Calculated properties

| compound | space group | case | functional | result | experimental value |
|---|---|---|---|---|---|
| Mn<sub>3</sub>Sn<sub>2</sub>Sb | Cmcm | - | r2SCAN | volume 20.9 Å³ per atom | - |
| KCo3TeO8 | R-3m | no spin | r2SCAN+U | theoretical electronic band gap 2.15 eV | - |
| SiHBr<sub>3</sub>·H<sub>2</sub>O | P1 | - | rev-vdW-DF2 | formation energy per atom -0.71 eV per atom | - |
| TlBi<sub>2</sub>Cl<sub>7</sub> | P-1 | - | HSEsol | theoretical minimum direct band gap 4.33 eV; theoretical energy gap including spin-orbit interaction 3.40 eV; mass density 4.95 g cm⁻³; energy above the convex hull of competing phases -14 meV/atom | - |
| TlLaSe<sub>2</sub> | P6<sub>3</sub>/mmc | - | r2SCAN+rVV10 | volume 31.8 Å³ per atom | - |
| K<sub>2</sub>TlFe<sub>3</sub>O<sub>6</sub> | C2/m | - | r2SCAN | formation energy per atom -1.44 eV per atom | - |
| LiMnCrF<sub>6</sub> | C2/c | - | PBE | volume 14.7 Å³ per atom | - |
| LiBiO<sub>3</sub> | R3c | - | r2SCAN | formation energy per atom -1.33 eV per atom | - |
| ReIr<sub>3</sub> | Pm-3m | - | r2SCAN | volume 14.2 Å³ per atom | - |
| Zr<sub>3</sub>Se<sub>2</sub>Br<sub>6</sub> | P-3m1 | - | HSE06 | theoretical electronic band gap 0.00 eV | - |
| Na2ZnH4 | P-421c | - | r2SCAN | mass density 1.85 g cm⁻³; cohesive energy (E<sub>coh</sub>) 2.08 eV per atom | - |
| BaMg<sub>3</sub>Pt<sub>2</sub> | P6/mmm | - | r2SCAN | volume 22.6 Å³ per atom | - |
| Li<sub>7</sub>Lu<sub>3</sub>Cu<sub>2</sub>As<sub>6</sub> | P31m | gap: HSE06, wavelength: 1064, thickness: 500 | an independent-particle absorption spectrum (r2SCAN, shifted to HSE06's gap) | theoretical blueshift of the optical absorption onset from the electronic band gap 1.19 eV; variation of the optical absorption onset with polarisation 0.02 eV; abs. coeff. (1064 nm) 0.00 per μm; maximum theoretical power conversion efficiency (PCE) of a solar absorber layer 500 nm thick 4.7 % | - |
| LaCu<sub>3</sub>Fe<sub>4</sub>O<sub>12</sub> | Im-3 | - | r2SCAN | maximum local magnetic moment 3.37 Bohr magnetons; magnetization 0.82 T; unsigned degree of spin polarisation at E<sub>F</sub> 93 %; energy by which FM order is favored over the best competing order 19 meV per magnetic atom | ordered moment 4.03 μB (for Fe, 50 K, neutron powder diffraction) |
| TaFeSi | Pnma | - | r2SCAN | formation energy per atom -0.53 eV per atom | - |
| Li<sub>3</sub>NbS<sub>4</sub> | I-42m | - | r2SCANh | formation energy per atom -1.36 eV per atom | - |
| Hg7O6F2 | P-1 | - | r2SCAN+D4 | net spin moment 0.00 Bohr magnetons per atom | - |
| Y<sub>2</sub>Mn<sub>2</sub>O<sub>5</sub>N | Pmn2<sub>1</sub> | - | r2SCAN | net spin moment 0.00 Bohr magnetons per atom | - |
| ZrN<sub>2</sub> | I4/mcm | - | r2SCAN | bulk modulus B 275 GPa | - |
| Co<sub>2</sub>O<sub>3</sub> | Pbcn | - | r2SCAN+U | bulk modulus B 280 GPa | - |
| Ba<sub>4</sub>Fe<sub>2</sub>S<sub>4</sub>I<sub>5</sub> | I4/m | - | r2SCAN+rVV10 | bulk modulus B 31 GPa | - |
| Mg2MnH7 | Cmcm | - | PBEsol, harmonic | lowest zone-centre optic phonon wavenumber calculated with PBEsol (negative when imaginary) 109 cm-1; PBEsol maximum zone-center phonon frequency without the nonanalytic term 2110 cm-1; lowest phonon frequency at cell-doubling q-points (PBEsol, negative if imaginary) -11 cm-1; maximum phonon frequency (PBEsol) 2110 cm-1 | - |
| KLi<sub>2</sub>WO<sub>3</sub>F<sub>3</sub> | P3 | - | r2SCAN+rVV10 | shear modulus μ 21 GPa; modulus of elasticity in tension 52 GPa | - |
| Ta<sub>3</sub>Ni<sub>5</sub> | P4/mmm | - | r2SCAN | maximum local magnetic moment 0.45 Bohr magnetons; magnetization 0.10 T; unsigned degree of spin polarisation at E<sub>F</sub> 2 %; energy by which FM order is favored over the best competing order 0.0 meV per magnetic atom | - |
| AgCd<sub>3</sub>SeI<sub>5</sub> | Cm | - | HSE06 | theoretical electronic band gap 2.54 eV | - |
| Li<sub>3</sub>AlHfO<sub>5</sub> | Cm | - | r2SCAN | net spin moment 0.00 Bohr magnetons per atom | - |
| FeB | Cmcm | - | r2SCAN | maximum local magnetic moment 1.99 Bohr magnetons; magnetization 1.39 T; unsigned degree of spin polarisation at E<sub>F</sub> 48 %; energy by which FM order is favored over the best competing order 40 meV per magnetic atom | FeB (FeB type, Pnma): saturation moment per atom 0.56 μB (bulk magnetic measurements); FeB (Pnma): ordered moment 1.1 μB (for Fe, 4 K, magnetisation) |
| CsPbI<sub>3</sub> | R-3 | - | r2SCAN+rVV10 | volume 49.9 Å³ per atom | CsPbI3 (Pnma): volume 47.46 Å³/atom (295 K, diffraction) |
| ZrS<sub>2</sub> | Pnnm | - | PBE | net spin moment 0.00 Bohr magnetons per atom | - |
| CsHgI<sub>2</sub>Br | Pbam | - | r2SCAN+rVV10 | net spin moment 0.00 Bohr magnetons per atom | - |
| Co<sub>2</sub>Al<sub>3</sub>V<sub>5</sub>O<sub>20</sub> | Cmcm | element: Li | r2SCAN | mean binding energy of lithium atoms occupying interstitial voids 3.04 eV per atom; mean lithium intercalation potential 3.04 V; volumetric strain ΔV/V<sub>0</sub> due to filling with Li 4.3 %; incorporated Li content x (atoms/f.u.) 1; energy above competing phases after full Li insertion 37 meV/atom | - |
| NaCuMnTe2 | P3m1 | - | r2SCAN | mass density 5.18 g cm⁻³; cohesive energy (E<sub>coh</sub>) 3.16 eV per atom | - |